Calculated properties

Sb4Al4P3As5 (Cm) by GGA-PBEsol (remark: without LO-TO splitting) → top optical phonon 452 cm-1
lead metasilicate (PbSiO3) (Pm-3m), -3% biaxial strain in the (001) plane by GGA-PBEsol (remark: without LO-TO splitting) → top optical phonon 653 cm-1
cesium dibromoiodide (CsIBr2) (P6_3/mmc) by r²SCAN (remark: without LO-TO splitting) → top optical phonon 202 cm-1
VTa4HfC6 (P-3m1) by PET-OMAD-S (machine-learned potential) (remark: without LO-TO splitting) → top optical phonon 696 cm-1
AlAgCu4 (F-43m) by PET-OMAD-S (machine-learned potential) (remark: without LO-TO splitting) → top optical phonon 359 cm-1
Co3Zn (P-6m2) by r²SCAN (remark: without LO-TO splitting) → top optical phonon 281 cm-1
V2Al (Cmcm), +3% biaxial strain in the (010) plane, other dimensions held by r²SCAN (remark: without LO-TO splitting) → top optical phonon 358 cm-1
Ta2NbAsP2 (Amm2) by GGA-PBEsol (remark: without LO-TO splitting) → top optical phonon 375 cm-1
YInN2 (I-42d) by GGA-PBEsol (remark: without LO-TO splitting) → top optical phonon 561 cm-1
Sn3Pb2Si3 (P3m1) by PET-MAD-S 1.6+D3(BJ) (machine-learned potential) (remark: without LO-TO splitting) → top optical phonon 334 cm-1
Rb2CdF2Br2 (I4/mmm), on the lattice of Rb2CdF2Cl2 by HSE (remark: without LO-TO splitting) → top optical phonon 287 cm-1
HfGeS2 (R-3m) by rev-vdW-DF2 (remark: without LO-TO splitting) → top optical phonon 350 cm-1
Ba2Mn2FeCoP4 (C222), at 6 GPa by GGA-PBEsol (remark: without LO-TO splitting) → top optical phonon 458 cm-1
PbSnSe2 (P4/mmm), -1.6% biaxial strain in the (001) plane by BEEF-vdW (remark: without LO-TO splitting) → top optical phonon 83 cm-1
Ti4WRu3 (P4/mmm) by HSE (remark: without LO-TO splitting) → top optical phonon 388 cm-1
CePdBi (P6_3/mmc) by PET-OMat-S (machine-learned potential) (remark: without LO-TO splitting) → top optical phonon 157 cm-1
Ca3S2Te (P-3m1) by GGA-PBEsol (remark: without LO-TO splitting) → top optical phonon 290 cm-1
aluminum phosphide (AlP) (P4_2/mnm), on the lattice of AlAs by GGA-PBEsol (remark: without LO-TO splitting) → top optical phonon 394 cm-1
KNaTl2I4 (P2/m), +1.5% uniaxial strain along [100] by r²SCAN (remark: without LO-TO splitting) → top optical phonon 126 cm-1
ZrPt7 (Fm-3m) by GFN1-xTB (tight binding) (remark: without LO-TO splitting) → top optical phonon 150 cm-1
chalcopyrite-type CuPN2 by GGA-PBEsol (remark: without LO-TO splitting) → top optical phonon 976 cm-1
VPt2Al (Fm-3m) by SevenNet-0 (machine-learned potential) (remark: without LO-TO splitting) → top optical phonon 156 cm-1
zinc blende cadmium sulfide, +2.4% uniaxial strain along [111] by r²SCAN (remark: without LO-TO splitting) → top optical phonon 224 cm-1; vs experiment: CdS (F-43m): highest zone-centre phonon = 246 cm⁻¹ (film, 4.1 nm, 100 K, in situ resonant Raman)
lutetium orthovanadate (LuVO4) (Cmcm) by GGA-PBEsol (remark: without LO-TO splitting) → top optical phonon 935 cm-1; vs experiment: LuVO4 (I41/amd): highest zone-centre phonon = 900 cm⁻¹ (single crystal, polarized micro-Raman spectroscopy)